DFT results

intermetallic Ta$_2$Pt (I4/mcm); PET-OMat-S (machine-learned potential); volume: 17.7 Å³ per atom
intermetallic Sn$_2$CuIn (P4/mmm), constrained to the Ag$_2$CuIn lattice; DFT-HSE06 (remark: doubtful); mean Fermi velocity: 11.03 10⁵ m/s
BaSiN2 (I-42d), +2.4% biaxial strain in the (110) plane; evGW0@r2SCAN; computed smallest direct gap: 3.816 eV [experiment: unstrained BaSiN2 (Cmce): band gap = 4.1 eV (powder, diffuse reflectance)]
EuOH (R-3m); DFT-r2SCAN; lowest optical phonon at the zone centre (negative if imaginary): 102.2 cm⁻¹
L12 MnPt$_3$ (Pm-3m); DFT-HSE06; density of states within about 0.2 eV of the Fermi level: 0.455 states/eV per atom; spin polarisation near the Fermi level: 17.17 %; largest spin moment on one atom: 4.272 μB [experiment: ordered moment = 3.6 μB (for Mn)]
Cd3InGa2Sb3S3 (Cm); DFT-HSE06; computed band gap: 0.68 eV
intermetallic Rh$_4$Ni (I4/m), under 10 GPa pressure; DFT-HSE06; density of states within about 0.2 eV of the Fermi level: 0.964 states/eV per atom
HfTa3Pt8 (Immm); DFT-PBEsol; volume: 16.1 Å³ per atom
GaIn$_4$As$_3$Sb$_2$ (R3m); vdW-DF2; formation energy: -0.18 eV per atom
tetragonal rubidium potassium silver oxide RbK2AgO2 (I4/mmm); DFT-r2SCAN; density: 3.642 g/cm³; mean distance to the nearest neighbour: 2.369 Å; lattice constant a: 5.389 Å
aluminium arsenide, +4.5% shear, axes [001] and [110]; PET-MAD-S 1.6 (machine-learned potential); mean lattice thermal conductivity at 300 K: 93.17 W/(m K); mean lattice thermal conductivity at 300 K with a single isotope of each element: 93.17 W/(m K) [experiment: unstrained AlAs (F-43m): thermal conductivity = 98 W/(m K) (300 K)]
intermetallic CaAuHg$_3$ (I4mm); HSE12s; volume: 25.1 Å³ per atom